Computed values

In experiments on CO2 (alpha-CO2 (cubic), Pa-3), the highest zone-centre phonon is 2344 cm⁻¹ (film, 65 K, infrared transmission spectroscopy). When carbon dioxide-III is calculated with HSE06+D3 (remark: without LO-TO splitting), the top optical phonon is 2452 cm⁻¹. We ran SevenNet-0 (machine-learned potential) on Fe4Co3 in I4/mmm and found that its volume is 12 Å³ per atom. When C14H24N2NiO15P4 in C2/c, no. 15 is calculated with rVV10 (remark: without LO-TO splitting), the top optical phonon is 3300 cm⁻¹. We ran DFT (r2SCAN) on the Ni-In compound NiIn5 in I4/mcm, no. 140 and found that its volume is 22 Å³ per atom. We ran SevenNet-l3i5 (machine-learned potential) on Ag2 K1 P1 Se4 in I222, no. 23 and found that its lowest optical phonon at the zone centre (negative if imaginary) is 19.05 cm⁻¹. When GeS0.5Se0.5 (alloy, Pnma) is measured, the band gap is 1.28 eV (optical absorption). We ran HSE06@PBE on ordered GeS0.5Se0.5 in Pmn21, no. 31 and found that its calculated band gap is 1.5 eV. We ran hybrid DFT (HSE06) on KAgCrO4 (potassium silver chromium oxide) in I-4, no. 82 and found that its energy of formation is -1.4 eV per atom. We ran DFT-LDA on the Pt-Au-Pb compound PtAuPb2 in Pmma, no. 51 and found that its density of states within about 0.2 eV of the Fermi level is 0.455 states/eV per atom. We ran DFT-LDA on TiCoIrPt in P4222 and found that its net moment is 0.4 μB per atom. We ran DFT-LDA on cinnabar cadmium telluride and found that its median energy of the optical transitions is 3.189 eV. We ran DFT (PBEsol) on ordered MgPbSTe0.5Se0.5 in Pm, no. 6 (remark: doubtful: two programs disagree under PBEsol) and found that its extinction coefficient at 589 nm is 0.881. When BaYMn4P4 in P4/mmm (at 3 GPa) is calculated with DFT (r2SCAN), the elastic constant C13 is 74.11 GPa, the elastic constant C33 is 142.7 GPa, the elastic constant C44 is 78.24 GPa, the largest spin moment on one atom is 2.047 μB, the Poisson's ratio (Hill average) is 0.247 and the longitudinal speed of sound in a polycrystal is 6.037 km/s. We ran PBE0 on BaAgN (barium silver nitride) in C2/c, no. 15 (uniaxial strain ∥ [010]: +2.4%, transverse dimensions constant) and found that its calculated smallest direct gap is 1.886 eV. When Mo5CrN6 (molybdenum chromium nitride) in C2/m, no. 12 (keeping the Hf5CrN6 lattice) is calculated with DFT (PBEsol), the density of states within about 0.4 eV of the Fermi level is 0.685 states/eV per atom, the spin polarisation near the Fermi level is 14.57 % and the largest spin moment on one atom is 2.550 μB. When C22H12S4 in P-1 (at 4 GPa) is calculated with rVV10 (remark: doubtful: the cell isn't fully relaxed), the hole mass (harmonic mean over directions) is 3.497 m_e. When Sn4PbSe5 (tin lead selenide) in I4/m, no. 87 (uniaxial [100] strain of +1.2%) is calculated with PET-MAD-S 1.6 (machine-learned potential), the volume is 28 Å³ per atom. We ran DFT (PBEsol) on the Ta-Mn-Au compound Ta2Mn3Au in P63/mmc, no. 194 and found that its bulk modulus is 262 GPa. We ran DFT (r2SCAN) on ordered NaSbTe0.5Se1.5 in P1, no. 1 and found that its energy of formation is -0.7 eV per atom. We ran hybrid DFT (HSE06) on F1 Si1 Sr1 in R-3m, no. 166 and found that its density is 3.702 g/cm³, its mean distance to the nearest neighbour is 2.475 Å, its lattice constant a is 3.991 Å, its lattice constant c is 26.29 Å and its mean distance from the Si site to its first shell of neighbours is 2.462 Å. We ran evGW0@r2SCAN on Ga2Al4As3Sb3 in P3m1 and found that its calculated band gap is 1.0 eV. When ordered In0.2Ga0.8P0.2Sb0.8 in I-4, no. 82 is calculated with hybrid DFT (HSE06), the density is 5.414 g/cm³, the mean distance to the nearest neighbour is 2.545 Å, the lattice constant a is 9.593 Å, the lattice constant c is 6.078 Å and the mean distance from the Ga site to its 4 nearest neighbours is 2.597 Å. When EuCuAs (europium copper arsenide) in P4/nmm, no. 129 is calculated with DFT (PBEsol), the volume is 19 Å³ per atom. Experiment gives MoTe2 (P63/mmc) a smallest direct gap of 1.06 eV (roughly, as the A exciton's energy, at an unstated temperature, by spectroscopic ellipsometry, on exfoliated multilayer flakes). When 2H-molybdenum ditelluride in P63/mmc, no. 194 (under biaxial strain of -0.75% in the (11-20) plane) is calculated with HISS, the calculated smallest direct gap is 1.438 eV and the hole mass (harmonic mean over directions) is 1.081 m_e. We ran hybrid DFT (HSE06) on the Nb-Fe-Co compound NbFe2Co8 in C2/m, no. 12 (shear strain of +5.4% between the [010] and [100] directions) and found that its density of states within about 0.4 eV of the Fermi level is 0.372 states/eV per atom, its spin polarisation near the Fermi level is -33.34 % and its largest spin moment on one atom is 3.179 μB.